Computed values

formula; space group; system; theory; result; expt.
Zr36OsAu17C18; P-6m2; -; r2SCAN; incompressibility 156 GPa; -
Cu1 Hf1 Li1 Nd3 O28 S4 Te4; #1; -; r2SCAN+U; "shear modulus μ 26 GPa; Young's modulus 65 GPa"; -
Au2 Ba1 Cs1 Pt1; #63; -; r2SCAN; E_form -0.58 eV atom⁻¹; -
O3 Pd1 Sr1; #62; -; r2SCAN; "ρ 6.50 g/cm3; decomposition energy ΔE_d (compound minus competing phases) 44 meV atom⁻¹; atomization energy per atom 4.45 eV atom⁻¹"; -
Co1 Fe1 Mn1(100); #11; -; r2SCAN; electron work function 3.84 eV; -
Bi1 F2 In1 O2; #13; hydrogen at an interstitial site (Hᵢ); the study of a defect in DD-RSH-CAM (on r2SCAN+rVV10's structures); "interstitial H donor level below the CBM (DD-RSH-CAM) 0.45 eV; defect acceptor level above the VBM (DD-RSH-CAM) 4.45 eV; DD-RSH-CAM depth of the defect's deepest level from the nearer band edge 0.45 eV"; -
Al8 Ba16 Cl1 S39 Sb7 Sn1; #8; -; HSEsol; net spin moment 0.00 μ_B/atom; -
ordered Mg₀.₅Hg₀.₅Te; #156; neutral mercury vacancy defect (VHg), Hg-rich limit; r2SCAN+rVV10; defect formation energy 1.81 eV; -
O2 Ta2 W3 Zr2(107); #139; -; r2SCAN+rVV10; surface energy σ 2.87 J/m²; -
Ag1 Mg23 Mo7 N32 Re1; #1; -; r2SCANh; calculated bandgap 2.83 eV; -
As2 K1 Ni4; #166; -; r2SCAN; net spin moment 0.00 μ_B/atom; -
C2 Hf3 Hg2 N2 Zr2(0001); #166; slab: large; the study of adsorption in BEEF-vdW (on RPBE's structures); Bayesian error estimate σ for the adsorption energy of oxygen (BEEF-vdW) 0.21 eV; -
Al6AsP5; C2; -; DD-r2SCANH with spin-orbit coupling; calculated bandgap 2.40 eV; -
F6 O2 Zn5; #212; -; HSE06; "calculated smallest direct gap 4.05 eV; ρ 4.77 g/cm3; decomposition energy ΔE_d (compound minus competing phases) 49 meV atom⁻¹"; -
Al5 Cs1 Te12 Zn4; #1; -; the study of doping limits (r2SCAN+rVV10, against HSE06's band edges); "Fermi-level limit for hole doping, measured upward from the top of the valence band 0.60 eV; n-type doping limit below the conduction band minimum 0.96 eV; lower of the n-type and p-type doping limits 0.60 eV"; -
Bi1 La1 O3; #62; -; HSE06; net spin moment 0.00 μ_B/atom; -
V2Mo2O11; P-1; -; r2SCAN; net spin moment 0.00 μ_B/atom; -
Ba2 C2 F3 O6 Y1; #60; -; r2SCAN; "ρ 4.62 g/cm3; decomposition energy ΔE_d (compound minus competing phases) -13 meV atom⁻¹; atomization energy per atom 6.13 eV atom⁻¹"; -
Ir4 Sb5 Te3; #146; -; r2SCAN; incompressibility 133 GPa; -
NiAl2GeO6; R3; -; PBE0; calculated bandgap 6.29 eV; -
TlPbRu2O7; Imma; (010) surface; r2SCAN; electron work function 5.30 eV; -
C20 N40 Sn1 Zn19; #1; -; HSE06; calculated bandgap 4.06 eV; -
Ag1 O2; #205; -; r2SCAN; E_form 0.30 eV atom⁻¹; -
C8 Hf3 Mo4 Ta1; #194; -; r2SCAN; net spin moment 0.00 μ_B/atom; -
α-bismuth triborate; #5; -; r2SCAN; average volume per atom 11.4 Å³/atom; volume 11.13 Å³/atom (diffraction)
Ac6 Ag1 S4; #139; -; r2SCAN+rVV10; E_form -1.68 eV atom⁻¹; -
sphalerite zinc telluride(100); -; -; r2SCAN+rVV10; surface energy σ 0.57 J/m²; ZnTe (F-43m): surface energy 0.56 J/m² ((110) face, fracture energy, fracture experiments)
Mg2Cu3Be; P63/mmc; -; PBEsol; "shear modulus μ 57 GPa; Young's modulus 144 GPa"; -
BaBPO₅ (barium borophosphate); #154; -; r2SCAN; net spin moment 0.00 μ_B/atom; -
Ag1 Hg1 O4 V1; #15; -; r2SCAN; incompressibility 60 GPa; -
Hg8 Pd20 Ta11(001); #71; -; r2SCAN+rVV10; surface energy σ 0.42 J/m²; -
Al1 Bi1 Cu16 Ge7 S32 Zn7; #8; -; B3LYP; average volume per atom 20.2 Å³/atom; -